Compound & Space group & System & Functional & Remark & Vacuum work function [eV] & experimental value \\
\hline
PtPdSi2 & Pmn21 & (100) surface, 7.1 Å film & GGA-PBE & - & 4.8 & - \\
rhombohedral graphite (carbon) & R-3m & ultrathin sheet, 2 layers thick & rev-vdW-DF2 & doubtful & 4.5 & C (graphene, P63/mmc): work function = 4.6 eV (monolayer) \\
PtSn4 & Ccce & (001) surface, 6.4 Å film & GGA-PBEsol & - & 4.2 & PtSn4 (orthorhombic PtSn4, Ccce): work function = 4.7 eV (film, (010) face, photoemission secondary electron cut-off) \\
Na2HgO2 & - & thin film exposing the (110) face, thickness of about 7 Å, with substitution of the outermost Hg by Cu & GGA-PBE & - & 4.3 & - \\
O1-CoO2 & P-3m1 & sheet, 3 layers & DFT-LDA & - & 8.0 & - \\
(11-20)-oriented ordered SnS0.5Se0.5 surface & R-3m & 6.2 Å thick film & HSE06 hybrid DFT & doubtful: the run may have ended in a false, metastable or unconverged electronic or spin state & 4.4 & - \\
ordered W0.5Mo0.5S1.5Te0.5 & - & Ta at the W position in a sheet, 25% Ta substitution & TPSS & doubtful & 5.8 & - \\
(0001)-oriented hcp lanthanum surface & P63/mmc & 12.1 Å thick film & PBE+D3(BJ) & - & 3.2 & La (α, hexagonal, P63/mmc): work function = 3.5 eV \\
(0001)-oriented Li5Sn2 surface & R-3m & 13.2 Å thick film & GGA-PBE & - & 3.4 & - \\
(001)-oriented OsSbS surface & P21/c & 11.6 Å thick film & GGA-PBEsol & - & 4.6 & - \\
WMo2 & - & thin film exposing the (010) face, ≈9-Å-thick layer, film plane {110} in the underlying cubic frame & GGA-PBEsol & - & 4.8 & - \\
(11-20)-oriented hexagonal molybdenum phosphide surface & - & 8.0 Å thick film & GGA-PBEsol & - & 4.6 & - \\
SrCu2Sb2 & P4/nmm & (110) surface, 6.8 Å film & optB86b-vdW & - & 4.2 & - \\
(110)-oriented α-tantalum surface & - & 13.9 Å thick film & rSCAN & - & 4.9 & work function = 4.8 eV (bcc, (110) face) \\
NiSi2 (nickel disilicide) & P-3m1 & (0001)-oriented surface, 5.3 Å thick film & revPBE & - & 5.1 & NiSi2 (Fm-3m): work function = 5.03 eV \\
WGeSi & I4mm & (100) surface, 6.6 Å film & WC & - & 4.7 & - \\
(001)-oriented Pd4Se surface & P-421c & 5.6 Å thick film & GGA-PBE & - & 4.8 & - \\
SnSb2Te4 & - & In at the Sn position in a sheet, sublattice concentration 1/4 & GGA-PBEsol & - & 4.7 & - \\
Y3Sc2InN6 & - & thin film exposing the (010) face, approximately 7 Å in thickness, {110}-oriented in the parent tetragonal frame, gallium in place of the outermost yttrium & AM05 & - & 4.6 & - \\
(110)-oriented beta-cobalt aluminide surface & - & 7.9 Å thick film & GGA-PBE & - & 4.9 & - \\
(10-10)-oriented Hf2TiC3 surface & P-3m1 & 5.6 Å thick film & GGA-PBE & - & 3.8 & - \\
(100)-oriented ordered Ta0.5Nb0.5Ru surface & P2/m & 4.5 Å thick film & r2SCAN meta-GGA & - & 4.5 & - \\
(11-20)-oriented O3-sodium cobalt oxide surface & R-3m & 5.8 Å thick film & WC & - & 3.1 & - \\
BaSi2 & P6/mmm & (11-20) surface, 8.2 Å film & GGA-PBEsol & - & 3.2 & - \\
(10-10)-oriented Hf2ZrTa3N6 surface & P-62m & 4.6 Å thick film & GGA-PBE & - & 3.9 & - \\
(100)-oriented CoNi6 surface & C2/m & 5.0 Å thick film & vdW-DF & - & 4.3 & - \\
HfSeTe & - & I at the Te position in a sheet, 14.3% I substitution & GGA-PBE & doubtful & 4.5 & - \\
RuNiGe2 & P21 & (001) surface, 14.2 Å film & GGA-PBEsol & - & 4.6 & - \\
IrPdSi2 & Pmn21 & (100) surface, 5.3 Å film & GGA-PBEsol & - & 4.9 & - \\
NaSi2 & P4132 & (001) surface, 8.0 Å film & rSCAN & - & 3.0 & - \\
AuMg & - & (110) film, about 9 Å thick & PBE+D3(BJ) & - & 4.1 & - \\
HfSnS2SeTe & - & ultrathin sheet & GGA-PBE & doubtful & 5.2 & - \\